Simulation summary

Formula & Space group & Case & Theory & Theoretical minimum direct energy gap [eV] & measured \\
\hline
cubic Li$_3$Sb & - & - & PBEsol & 2.451 & Li3Sb (Fm-3m): smallest direct gap = 3.1 eV (film, optical) \\
ScInN$_2$ & P4/mmm, tetragonal & - & vdW-DF-cx & 0.915 & - \\
Ga3SbAs2 & P3m1 & (11-20) surface, 6.3 Å film & PBE+D3(BJ) & 0.549 & - \\
Sn4S7Se & Pm & - & HSE06 & 2.108 & - \\